Calculated properties

GGA-PBEsol gives SnPbTe2 (space group P-3m1) (1 + 1 superlattice) a cell volume per atom of 32.8 Å3/atom. GGA-PBEsol predicts that V2FeRu (space group P4/mmm) (1 + 1 superlattice) has a cell volume per atom of 12.4 Å3/atom. GGA-PBEsol predicts that B2 VRu (space group Pm-3m) has a cell volume per atom of 13.1 Å3/atom. When it is measured, the volume is 13.50 Å³/atom (diffraction). HSE gives YLa3O (space group Pm-3m) a cell volume per atom of 28.1 Å3/atom.